Simulation summary

EAM (force field) predicts that rhombohedral CoAg2Cu (R3m) (-1% [0001] uniaxial strain) has a strain energy per atom of 0.712 meV per atom and a longitudinal stress in uniaxial tension (+) or compression (−) of -1.586 GPa.
EAM (force field) gives Mo6Al7 (R-3m) (remark: doubtful: it relaxed to a cell whose proportions differ from the given one's by over 8%; without LO-TO splitting) a highest optical phonon frequency at Γ of 452 cm^-1.
PBE+D3(BJ) gives monoclinic MoSeS (C2/m) ((100)-plane biaxial strain: -1%) a reciprocal of the direction-averaged inverse hole effective mass of 0.902 m0, a strain energy per atom of 3.143 meV per atom and a mean in-plane stress σ∥ (positive = tensile) of -2.572 GPa.
DFT-PBE gives cubic AuAlCr4S8 (F-43m) (FM state) a mean atomic volume of 18.3 Å³/atom.
DFT-r2SCAN predicts that Pb2BiTaO6 (Amm2) has a calculated minimum direct energy gap of 2.293 eV.
DFT-PBEsol gives rhombohedral HfZr2Ti2N5 (R3m) (+1.5% biaxial (0001) strain at constant perpendicular cell length) an electronic DOS in a window of about ±0.2 eV centered on the Fermi energy of 0.391 states/eV per atom and a mean in-plane stress σ∥ (positive = tensile) of 8.933 GPa.
DFT-PBEsol gives rhombohedral RbSn2N3O12 (R-3) a conduction-band effective mass of 1.22 m0.
DFT-PBEsol gives rhombohedral LiHP2O6 (R32) a conduction-band effective mass of 0.40 m0.
rev-vdW-DF2 predicts that trigonal ZrMoSe3Te (P3m1) ((0001)-plane biaxial strain: -0.8%) has an electronic DOS in a window of about ±0.2 eV centered on the Fermi energy of 0.564 states/eV per atom, a strain energy per atom of 1.260 meV per atom and a mean in-plane stress σ∥ (positive = tensile) of -0.863 GPa.
DFT-PBEsol gives monoclinic TiV3O8 (P2/m) ((001)-plane biaxial strain: -1.5%) a mean atomic volume of 9.7 Å³/atom.
DFT-PBEsol predicts that tetragonal BaSn2P2 (I4/mmm) has a ΔEf of -0.29 eV per atom.
DFT-r2SCAN gives GaAlNP (Cm) a mean atomic volume of 15.1 Å³/atom.
PET-OMAD-S+D3(BJ) (machine-learned potential) predicts that rhombohedral ScBi2SbTe6 (R3m) has a mean atomic volume of 29.9 Å³/atom.
SevenNet-0 (machine-learned potential) gives rhombohedral Sb (R-3m) a mean atomic volume of 32.1 Å³/atom. Experimentally, it has a volume of 30.21 Å³/atom (299 K, diffraction).
GW (G₀W₀@PBE) predicts that trigonal WMoS2Se2 (P3m1) (at 2 gigapascals) has a calculated VBM–CBM gap of 1.07 eV. In experiments on WMoS2Se2 (alloy, P63/mmc), the optical gap is 1.74 eV (nanostructure, UV-Vis absorbance).
PBE+D3(BJ) predicts that rhombohedral Mg2SnGeO6 (R3) (+2% biaxial (11-20) strain at constant perpendicular cell length) (remark: doubtful) has a reciprocal of the direction-averaged inverse hole effective mass of 2.033 m0.
AM05 gives trigonal SnGe (P3m1) ((0001)-plane biaxial strain: +1.2%) an electronic DOS in a window of about ±0.2 eV centered on the Fermi energy of 0.080 states/eV per atom.
PBE+D3(BJ) predicts that SbB7N8 (P-6m2) has a mean atomic volume of 10.7 Å³/atom.
DFT-PBEsol predicts that monoclinic Bi4NO4Cl (C2/m) has a mean bond length between the Cl site and its 8 nearest neighbours of 3.137 angstrom.
DFT-PBE predicts that tetragonal LaYAl2O6 (I-42m) ((001)-plane biaxial strain: -3%) has a strain energy per atom of 21.50 meV per atom and a mean in-plane stress σ∥ (positive = tensile) of -11.04 GPa.
DFT-PBE predicts that monoclinic Mg4SnSiO8 (P2/m) has a mean atomic volume of 10.3 Å³/atom.
PBE0@PBE predicts that Sr4HfO6 (R-3c) has a calculated VBM–CBM gap of 6.08 eV.
PET-MAD-S 1.6 (machine-learned potential) predicts that Al3P2As (P3m1) has an elastic stiffness coefficient c44 of 39.37 GPa.
PET-OMat-S+D3(BJ) (machine-learned potential) predicts that tetragonal Bi2OSe2 (P4/nmm) has an elastic stiffness coefficient c44 of 10.48 GPa.
PBE+D3(BJ) predicts that monoclinic Hg3Bi2S2Cl8 (C2/m) has a calculated minimum direct energy gap of 3.027 eV. When Hg3Bi2S2Cl8 (C2/m) is measured, the band gap is 3.26 eV (optical measurement).
DFT (LDA) predicts that orthorhombic TiO2 (Pnma) (+3% biaxial (001) strain at constant perpendicular cell length) has a conduction-band effective mass of 0.92 m0. In experiments on unstrained TiO2 (anatase, I41/amd), the electron mass is 1 m_e (smallest effective mass, slightly oxygen-deficient).
PET-OMAD-S (machine-learned potential) gives rhombohedral InBP2 (R3m) a mean atomic volume of 17.8 Å³/atom.
rev-vdW-DF2 predicts that cubic Ge3N4 (I-43d) (remark: doubtful: it includes the strain energy of another functional's geometry) has a ΔEf of -0.08 eV per atom. Experimentally, Ge3N4 (phase not stated) has a formation enthalpy of -0.0967 eV/atom (298 K).
DFT-r2SCAN predicts that hexagonal PtSb (P63/mmc) (initialized in the wurtzite phase) has a ΔEf of -0.23 eV per atom.
PW91 predicts that tetragonal Sc2MnS4Cl2 (I4/mmm) (sheared by +2.25% between the [110] and [001] axes) (remark: doubtful: the average over energy may be far from the value at the Fermi level itself, and can even change the other way) has a spin polarization near EF of 89.38 %.
MACE-MPA-0 (machine-learned potential) gives TiTaRuCo5 (Pmm2) a lowest zone-centre optic mode frequency (negative when imaginary) of 99.14 cm^-1.
DFT-PBE gives monoclinic HfZrO4 (Pc) ((100)-plane biaxial strain: +1.5%) a lattice constant a of 5.030 angstrom, a b-axis length of 5.373 angstrom, a c of 5.181 angstrom, a theoretical density of 7.915 g cm⁻³, an avg. NN distance rNN of 2.066 angstrom and a shortest Zr nearest-neighbour distance of 2.047 angstrom.